DFT results

We ran HSE06 on La3ZnAlSeS6 in #173 and found that its calculated E_gap is 3.07 eV.
We ran PBE0 on Li2SrCaGa2N4 in P-1 and found that its calculated E_gap is 3.95 eV.
We ran HSE06 on La31IrO48 in #148 and found that its calculated E_gap is 2.93 eV.
We ran HSE06 on Mg3In28CrN32 in #1 and found that its calculated E_gap is 1.04 eV.
We ran r2SCAN on Tl4Zr2Si3O12 in #167 and found that its calculated E_gap is 2.70 eV.
When Al3NbO4(PO4)2 in #5 is calculated with DD-r²SCANH with spin-orbit coupling, the calculated E_gap is 9.53 eV.
When α-HfNBr is calculated with rev-vdW-DF2, the calculated E_gap is 2.09 eV.
When Ba2Ga6Sn9Sb2 in #216 is calculated with HSE06, the calculated E_gap is 0.92 eV.
We ran GW (G₀W₀@r²SCAN) on Si4BC4P in #160 and found that its calculated E_gap is 1.16 eV.
We ran r²SCAN+rVV10 on Os2WAl in #225 (non-spin-polarized) and found that its calculated E_gap is 0.00 eV.
When chalcopyrite MgSiSb2 is calculated with HSE06, the calculated E_gap is 1.45 eV.
We ran G0W0 with spin-orbit coupling on Sr3MgCdSb2Te2 in #156 and found that its calculated E_gap is 1.66 eV.
We ran G0W0 with spin-orbit coupling on Be3B7N7Te3 in P-3 and found that its calculated E_gap is 2.95 eV.
When Zn2TaN3 in #36 is calculated with HSE06, the calculated E_gap is 3.61 eV. Measurements on Zn2TaN3 (alloy, P63mc) find a band gap of 2.4 eV (film, UV-Vis absorption).
We ran r2SCAN on CsBa2Nb3O10 in #123 and found that its calculated E_gap is 1.89 eV. Experimentally, it has an optical gap of 3.25 eV (with about 10% of Ba₃Nb₅O₁₅ in the sample, at an unstated temperature, by diffuse reflectance, on a powder).
We ran r²SCANh on Heusler Ru2TaAl in Fm-3m and found that its calculated E_gap is 0.45 eV.
We ran HSE06 on Mg9W12(OH)2S24Br16 in #5 and found that its calculated E_gap is 2.06 eV.
When InAsO4 in #63 is calculated with r²SCAN+rVV10, the calculated E_gap is 2.35 eV.
When MgZrN2 in #141 is calculated with PBEsol, the calculated E_gap is 0.50 eV.
When KBa7Cu4(AsO4)7(SO4) in #6 is calculated with r²SCAN+U, the calculated E_gap is 2.14 eV.
When ScCuSn in #216 is calculated with r2SCAN, the calculated E_gap is 0.00 eV.
When Ba4NiO5 in #71 is calculated with r2SCAN, the calculated E_gap is 0.41 eV.
When In2Hf3S6 in P-31m is calculated with r2SCAN, the calculated E_gap is 0.00 eV.
When La2ZnO4 in #64 is calculated with HSE06, the calculated E_gap is 3.38 eV.
We ran HSE06 on Sb2O(SO4)(TeO3) in P-1 and found that its calculated E_gap is 4.67 eV.
We ran HSE06 on La2EuO2 in #139 and found that its calculated E_gap is 0.00 eV.
We ran HSE06 on ZnNi9O10 in #2 and found that its calculated E_gap is 4.13 eV.
We ran G0W0 with spin-orbit coupling on TaNbO5 in #5 and found that its calculated E_gap is 4.45 eV.
We ran HSE06 on YIn3O6 in #206 and found that its calculated E_gap is 3.25 eV.
We ran r²SCAN+rVV10 on alpha-NaFeO2-type SrHfN2 and found that its calculated E_gap is 0.59 eV.
We ran HSE06 on Mg4ZnO5 in R-3m and found that its calculated E_gap is 5.30 eV.
When PdPtGa2 in #225 is calculated with r2SCAN, the calculated E_gap is 0.00 eV.